DFT results

| crystal | symmetry | system | theory | remark | result | experiment |
|---|---|---|---|---|---|---|
| Al6P5As | P3m1 | P = 3 GPa | rSCAN | - | directionally averaged hole effective mass (harmonic mean) 0.414 m₀ | - |
| θ-Al2O3 | C2/m | +2% biaxial strain in (001), no Poisson relaxation | revPBE+D3(BJ) | - | directionally averaged hole effective mass (harmonic mean) 4.119 m₀; E_strained − E_unstrained 10.28 meV atom⁻¹; ⟨σ∥⟩ (tension positive) 8.518 GPa | - |
| Ga2SeS | P63mc | - | PBEsol+D3 | - | directionally averaged hole effective mass (harmonic mean) 0.287 m₀ | - |
| Zr3SiO8 | Amm2 | - | LDA | doubtful | directionally averaged hole effective mass (harmonic mean) 2.078 m₀ | - |
| K2WO4 | C2/m | - | PBEsol | - | directionally averaged hole effective mass (harmonic mean) 3.044 m₀ | - |
| Pb2SbCl | P3m1 | - | PBE | - | directionally averaged hole effective mass (harmonic mean) 0.969 m₀ | - |
| BaAlSiH | P3m1 | +1% equibiaxial strain in (0001) | LDA | - | directionally averaged hole effective mass (harmonic mean) 0.529 m₀; E_strained − E_unstrained 1.854 meV atom⁻¹; ⟨σ∥⟩ (tension positive) 1.463 GPa | - |
| ScAlSi2O7 | C2 | - | LDA | doubtful | directionally averaged hole effective mass (harmonic mean) 2.671 m₀ | - |
| Cd2Zn6S5Se3 | P3m1 | +0.5% equibiaxial strain in (11-20) | PBE | - | directionally averaged hole effective mass (harmonic mean) 0.390 m₀ | - |
| HfZrGe2O8 | I-4 | uniaxial strain ε = -0.5% along [110] | PBE | doubtful | directionally averaged hole effective mass (harmonic mean) 1.469 m₀ | - |
| InGaS2 | - | 2D sheet | r2SCAN+rVV10 | doubtful | directionally averaged hole effective mass (harmonic mean) 3.735 m₀ | - |
| erniggliite (Tl2As2SnS6) | - | uniaxial strain ε = +1% along [0001] | PBE | - | directionally averaged hole effective mass (harmonic mean) 1.276 m₀; E_strained − E_unstrained 0.103 meV atom⁻¹; uniaxial tensile stress (negative in compression) 0.180 GPa | - |
| SnPbGe2Se4 | Pm | +2.25% biaxial strain in (001), no Poisson relaxation | rVV10 | - | directionally averaged hole effective mass (harmonic mean) 0.498 m₀; E_strained − E_unstrained 6.730 meV atom⁻¹; ⟨σ∥⟩ (tension positive) 1.699 GPa | - |
| cubic SrHfO3 | - | - | PBEsol | doubtful | directionally averaged hole effective mass (harmonic mean) 1.211 m₀ | - |
| InAl3P2As2 | Pmm2 | +1.6% uniaxial strain along [100], other dimensions held | GLLB-SC | - | directionally averaged hole effective mass (harmonic mean) 0.303 m₀ | - |
| KBiHf2O6 | Pmm2 | +3% [010] uniaxial strain, lateral dimensions fixed | PBE | doubtful | directionally averaged hole effective mass (harmonic mean) 1.833 m₀ | - |
| Al4P3As | Cm | uniaxial strain ε = -2.4% along [010] | PBE | - | directionally averaged hole effective mass (harmonic mean) 0.319 m₀; E_strained − E_unstrained 4.860 meV atom⁻¹; uniaxial tensile stress (negative in compression) -3.013 GPa | - |
| Cu2O | Pn-3m | +2.4% biaxial strain in (110), no Poisson relaxation | r²SCAN | - | directionally averaged hole effective mass (harmonic mean) 0.504 m₀; E_strained − E_unstrained 10.87 meV atom⁻¹; ⟨σ∥⟩ (tension positive) 5.536 GPa | unstrained Cu2O (cuprite, Pn-3m): hole mass 0.58 m_e |
| Cd4HfSnO8 | P2/m | +0.5% equibiaxial strain in (010) | PBE | - | directionally averaged hole effective mass (harmonic mean) 1.797 m₀; E_strained − E_unstrained 0.417 meV atom⁻¹; ⟨σ∥⟩ (tension positive) 1.212 GPa | - |
| MgZn5O6 | Cm | - | PBE | - | directionally averaged hole effective mass (harmonic mean) 0.610 m₀ | - |
| Ga2PAs | Pmn21 | - | PBEsol | - | directionally averaged hole effective mass (harmonic mean) 0.167 m₀ | - |
| Sb3AsSe3 | R3m | uniaxial strain ε = -2.4% along [1-100] | PBE+D3(BJ) | doubtful | directionally averaged hole effective mass (harmonic mean) 0.683 m₀ | - |
| Cs5Sr2Bi3 | I4/mmm | - | r2SCAN+rVV10 | doubtful: the gap is so narrow that the bands may be inverted | directionally averaged hole effective mass (harmonic mean) 0.532 m₀ | - |
| NaLiNb2O6 | R3 | - | PBE | doubtful | directionally averaged hole effective mass (harmonic mean) 2.496 m₀ | - |
| HFeO2 | P-1 | P = 2 GPa | revTPSS | doubtful: the cell isn't fully relaxed | directionally averaged hole effective mass (harmonic mean) 2.218 m₀; largest on-site spin moment 3.806 Bohr magnetons | HFeO2 (Pnma) at ambient pressure: ordered moment 3.64 μB (for Fe, 64.8 K, neutron powder diffraction) |
| CsPbCl2Br | P4/mmm | uniaxial strain ε = -2% along [100] | PBE | - | directionally averaged hole effective mass (harmonic mean) 0.185 m₀; E_strained − E_unstrained 2.542 meV atom⁻¹; uniaxial tensile stress (negative in compression) -1.049 GPa | - |
| CaCdF4 | P4/mmm | -0.8% equibiaxial strain in (100) | MS2 | - | directionally averaged hole effective mass (harmonic mean) 2.012 m₀ | - |
| MgZnO2 | R-3m | - | PBEsol | - | directionally averaged hole effective mass (harmonic mean) 1.167 m₀ | - |
| LiAlO2 | P41212 | +0.5% biaxial strain in the (001) plane | PBE | - | directionally averaged hole effective mass (harmonic mean) 2.507 m₀ | - |
| B3N2P | Imm2 | uniaxial strain ε = -0.8% along [100] | mBJ | doubtful | directionally averaged hole effective mass (harmonic mean) 0.414 m₀ | - |
| GeSi3O8 | Cmmm | - | PBEsol | - | directionally averaged hole effective mass (harmonic mean) 1.240 m₀ | - |
| Ba2SrZr3O9 | Cmmm | - | TPSS | doubtful | directionally averaged hole effective mass (harmonic mean) 1.228 m₀ | - |